Calculated properties

Compound	Symmetry	System	Method	Atomic volume [Å³ per atom]	experiment
orthorhombic Al₆Mn	-	-	DFT (r2SCAN)	15.2	-
cristobalite-type BAsO4	I-4	-	DFT (r2SCAN)	11.4	volume = 11.26 Å³/atom (diffraction)
BaSr2TiO5	P4/mmm	-	DFT (PBEsol)	15.1	-
tetragonal molybdenum disilicide	-	-	DFT (r2SCAN)	13.4	volume = 13.42 Å³/atom (diffraction)
ZrCuGe2	P4/nmm	-	DFT (r2SCAN)	16.5	-
NiAs-type titanium monosulfide	-	-	DFT (PBE)	14.9	volume = 15.18 Å³/atom (diffraction)
PtNa₂H₆	No. 186	-	DFT (r2SCAN)	10.7	-
CsAg3S2	C2/m	-	DFT (r2SCAN)	24.4	volume = 24.09 Å³/atom (diffraction)
Th₂Na₃KP₄	No. 164	-	DFT (r2SCAN)	26.7	-
SnMgCe	No. 62	-	DFT (r2SCAN)	27.7	-
Tl2Ti2O7	Fd-3m	-	DFT (r2SCAN)	11.8	-
Ir₂BaB₂H	No. 107	-	DFT (r2SCAN)	14.7	-
In₃Hg₂As₃Se₂	No. 20	spin-restricted	DFT (PBE)	30.1	-
thallium tetrafluoroborate	No. 141	-	DFT (r2SCAN)	15.1	TlBF4 (Pnma): volume = 16.96 Å³/atom (diffraction)
rubidium stannate	No. 63	-	DFT (r2SCAN)	19.1	-
PdBaP	No. 194	-	DFT (r2SCAN)	24.4	-